Calculated properties

At the DFT-HSE06 level, SrLaInS4 (Pmc21) shows a theoretical direct gap Eg^dir of 2.67 eV and a theoretical fundamental gap including spin–orbit effects of 2.62 eV. According to r²SCAN, for its lowest face, Mg5Ti2Nb2C3O6 (P-3m1) has a specific surface energy of 1.28 J/m^2 and a Φ of 2.19 eV. According to DFT-r2SCAN, cubic LiZr3Rh2N (#227) has a B0 of 167 GPa. At the r²SCAN+rVV10 level, tetragonal CsRh4Pd4Zn2As4 (#123) shows an enthalpy of formation of -0.55 eV atom⁻¹. According to r²SCAN+U ΔSCF, scaled to measurement, KSrY(BO3)2 (R3m) has an est. first 4f-to-5d transition energy of Ce(III) in absorption of 3.52 eV. According to a search for hops corrected in HSE06 (with a learned potential, which alone relaxed some or all structures), cubic Sr4ZrGe3O12 (#229) (ion: O, by: vacancy, directions: 3) has an O vacancy migration barrier for 3D diffusion (HSE06) of 0.11 eV. At the r²SCAN+rVV10 level, Ag4HgGe2S7 (Cc) shows an enthalpy of formation of -0.28 eV atom⁻¹. At the DFT-r2SCAN level, the (10-1) monoclinic Hf3SnO8 surface (#3) shows a surface formation energy of 2.16 J/m^2. At the DFT-HSE06 level, MgTe (R-3) shows a theoretical direct gap Eg^dir of 3.37 eV and a theoretical fundamental gap including spin–orbit effects of 3.09 eV. As measured, MgTe (phase not stated) has a band gap of 3.49 eV. As measured, MgTe (zincblende, F-43m) has a band gap of 3.4 eV (direct, low temperature). At the r²SCAN+rVV10 level, trigonal Nb4In2C3 (#164) shows a shear modulus G of 91 GPa and a Young modulus of 234 GPa. According to LDA against the same mixture relaxed again, Zr2AlN MAX phase (compare: mixture) has a ΔE_LDA vs. competing-phase mixture of 25 meV/atom. According to RPA, on RPBE's structures, the (111) cubic PtGaSi surface (#216) (sites: 2) has a RPA adsorption energy of CO of -0.18 eV. According to DFT-r2SCAN, tetragonal LaPt2B (#129) has a volume of 18.1 Å³/atom. When LaPt2B (P6222) is measured, the volume is 17.38 Å³/atom (diffraction). According to r²SCAN+U, tetragonal Mg7NiO8 (#123) has a volume of 9.3 Å³/atom. According to r²SCAN+D4, Y2GeTe4 (R-3m) has a magnetic moment of 0.00 μ_B/atom. According to DFT-HSE06, monoclinic IrP2O6 (#15) has a theoretical direct gap Eg^dir of 3.37 eV and a theoretical fundamental gap including spin–orbit effects of 3.18 eV. According to DFT-PBEsol, the (112) tetragonal Ba5Ge3 surface (#130) has a surface formation energy of 0.47 J/m^2. At the DFT-HSE06 level, rhombohedral ScAlF6 (#148) shows a theoretical band gap of 9.41 eV. According to r²SCAN+rVV10, rhombohedral BaSrSc2Zn6 (#160) has a density ρ of 4.89 g/cm³ and a cohesive energy Ec of 2.60 eV atom⁻¹. At the DFT-r2SCAN level, orthorhombic NdCoGa (#62) shows a B0 of 71 GPa. At the r²SCAN+rVV10 level, monoclinic Li6W2Te3Se4 (#5) shows a volume of 20.9 Å³/atom. According to HSE06, as a correction to r²SCAN+rVV10, the (001) monoclinic LiMgCd2InS5 surface (#6) has an ionization energy of the lowest-energy surface (HSE06) of 7.17 eV and an electron affinity χ calculated with HSE06 of 4.78 eV. At the r²SCAN0 level, cubic Ca15ZnO16 (#216) shows a volume of 12.3 Å³/atom. According to r²SCAN+rVV10, BiZn6IO12 (R-3) has a magnetic moment of 0.00 μ_B/atom.